Compound; Symmetry; Case; expt.; Method; Result
SrHfO3; No. 63; substitutional Ru on the Sr site (RuSr) (4-fold site), 1 in every 8 substituted; -; PBEsol; "lattice constant a 8.061 Å; lattice constant b 8.125 Å; lattice constant c 8.127 Å; mean distance from the doped site to its 4 nearest neighbours 2.257 Å; change in volume per atom -1.512 %"
Ga3Al2As5; No. 8; substitutional Sn on the As site (SnAs) (site 1 of 5), 1 in every 15 substituted; -; r2SCAN; "lattice constant a 6.975 Å; lattice constant b 4.029 Å; lattice constant c 16.67 Å; mean distance from the doped site to its 4 nearest neighbours 2.580 Å; change in volume per atom 1.738 %"
blue gold (AuIn2); -; -; a = 6.51 Å (CaF2 type); r2SCAN; lattice constant a 6.579 Å
Zr4Co7Ge6; Im-3m; Sr substituting for Zr, 1 in 8; -; r2SCAN; "lattice constant a 7.882 Å; mean distance from the doped site to its 12 nearest neighbours 2.892 Å; change in volume per atom 2.171 %"
Hf2Ta3Nb2C7; R-3m; Si substituting for C (next to 3 Nb and 3 Ta), 14.3% Si; -; r2SCAN; "lattice constant a 3.179 Å; lattice constant c 59.34 Å; mean distance from the doped site to its 6 nearest neighbours 2.801 Å; change in volume per atom 7.511 %"
WRuNi2; No. 119; substitutional Au on the Ru site (AuRu), 1 in every 8 substituted; -; r2SCAN; "lattice constant a 3.696 Å; lattice constant c 7.404 Å; mean distance from the doped site to its 12 nearest neighbours 2.650 Å; change in volume per atom 0.710 %"
A15 Mo3Al; -; substitutional Ge on the Mo site (GeMo), 1 in every 24 substituted; -; r2SCAN; "lattice constant a 4.949 Å; mean distance from the doped site to its 14 nearest neighbours 2.884 Å; change in volume per atom 0.218 %"
Ba5Al5Si; No. 187; -; -; r2SCAN; "lattice constant a 5.986 Å; lattice constant c 11.13 Å"
Zr3AlC2 MAX phase; -; substitutional Ru on the Al site (RuAl), 1 in every 6 substituted; -; r2SCAN; "lattice constant a 3.328 Å; lattice constant c 19.81 Å; change in volume per atom -1.170 %"
Ca2LaAl9; No. 166; substitutional Sr on the Ca site (SrCa), 1 in every 8 substituted; -; r2SCAN; "lattice constant a 5.667 Å; lattice constant c 26.71 Å; mean distance from the doped site to its 16 nearest neighbours 3.397 Å; change in volume per atom 0.692 %"
Ge3Si13; No. 25; substitutional Bi on the Ge site (BiGe) (site 3 of 3), 16.7% Bi doping; -; r2SCAN; "lattice constant a 3.906 Å; lattice constant b 7.802 Å; lattice constant c 11.01 Å; mean distance from the doped site to its 4 nearest neighbours 2.640 Å; change in volume per atom 1.838 %"
BaPd5; P6/mmm; Cu substituting for Pd (8-fold site), 1 in 30; -; r2SCAN; "lattice constant a 5.541 Å; lattice constant c 4.352 Å; mean distance from the doped site to its 8 nearest neighbours 2.661 Å; change in volume per atom -0.435 %"
PtTe; R-3m; Be substituting for Pt, 1 in 14; -; r2SCAN+rVV10; "lattice constant a 3.956 Å; lattice constant c 20.14 Å; mean distance from the doped site to its 6 nearest neighbours 2.557 Å; change in volume per atom -0.821 %"
2H ε-GaSe; -; -; a = 3.755 Å; r2SCAN+rVV10; "lattice constant a 3.758 Å; lattice constant c 16.05 Å"
BaMg2Ge2; No. 139; -; a = 4.67, c = 11.33 Å (ThCr2Si2 type); r2SCAN; "lattice constant a 4.664 Å; lattice constant c 11.38 Å; density 4.445 g/cm³; mean distance to the nearest neighbour 2.881 Å; shortest distance between two atoms 2.640 Å"
wurtzite-stannite Ag2HgSnS4; -; substitutional In on the Sn site (InSn), 1 in every 4 substituted; -; r2SCAN; "lattice constant a 8.064 Å; lattice constant b 7.213 Å; lattice constant c 6.785 Å; mean distance from the doped site to its 4 nearest neighbours 2.473 Å; change in volume per atom -0.310 %"
Y4Ru2Ag; No. 166; -; -; r2SCAN; "lattice constant a 4.890 Å; lattice constant c 23.42 Å; density 6.836 g/cm³; mean distance to the nearest neighbour 2.914 Å; shortest distance between two atoms 2.876 Å"
In2Al3P3Sb2; R3m; -; -; r2SCAN; "lattice constant a 4.173 Å; lattice constant c 51.67 Å; density 4.136 g/cm³; mean distance to the nearest neighbour 2.523 Å; shortest distance between two atoms 2.378 Å"
InGa5P2As4; No. 25; -; -; r2SCAN; "lattice constant a 4.000 Å; lattice constant b 4.001 Å; lattice constant c 17.07 Å"
In2Ga2BAs5; No. 160; substitutional Si on the As site (SiAs) (next to 1 Ga and 3 In), 20% Si doping; -; r2SCAN; "lattice constant a 3.950 Å; lattice constant c 50.69 Å; mean distance from the doped site to its 4 nearest neighbours 2.544 Å; change in volume per atom -1.756 %"
orthorhombic InS; -; substitutional Rh on the In site (RhIn), 6.25% Rh doping; -; PBEsol; "lattice constant a 3.953 Å; lattice constant b 11.10 Å; lattice constant c 3.959 Å; mean distance from the doped site to its 4 nearest neighbours 2.374 Å; change in volume per atom -5.920 %"
Ca3AlO; Pm-3m; Fe substituting for Al, 12.5% Fe; -; r2SCAN; "lattice constant a 4.825 Å; change in volume per atom 0.096 %"
Sr3V2O8; No. 166; substitutional In on the Sr site (In_Sr) (10-fold site), 1 in every 6 substituted; -; r2SCAN; "lattice constant a 5.615 Å; lattice constant c 19.85 Å; mean distance from the doped site to its 10 nearest neighbours 2.705 Å; change in volume per atom -1.124 %"
Pd2In3; No. 164; substitutional Ti on the In site (TiIn) (11-fold site), 11.1% Ti doping; -; r2SCAN; "lattice constant a 4.549 Å; lattice constant c 5.507 Å; mean distance from the doped site to its 11 nearest neighbours 2.950 Å; change in volume per atom -1.186 %"